First-principles data

CdSn3S4 (space group R-3m) / DFT (PBE) / cell volume per atom: 24.0 Å³ per atom
MgZnSn2O6 (space group R3) / SevenNet-0 (machine-learned potential) / cell volume per atom: 11.8 Å³ per atom
Ti2Ga (space group P63/mmc), uniaxially strained by +1% along [11-20] / DFT (PBEsol) / cell volume per atom: 15.8 Å³ per atom; vs experiment: unstrained Ti2Ga (P63/mmc): volume 16.15 Å³/atom (diffraction)
PZT 50/50 (Pb2ZrTiO6) (space group P4/mmm), at 6 gigapascals / SevenNet-l3i5 (machine-learned potential) / cell volume per atom: 13.3 Å³ per atom